Simulation summary

Crystal  Space group  Case  Theory  Calculated energy gap [eV]  observed
Ir21Al2Cd  Immm  -  hybrid DFT (HSE06)  0.00  -
BiInSe3  Pnma  (010) facet, thickness t = 4.1 Å  DFT (PBEsol)  1.55  BiInSe3 (alloy, R-3m): band gap 0.85 eV (film, optical)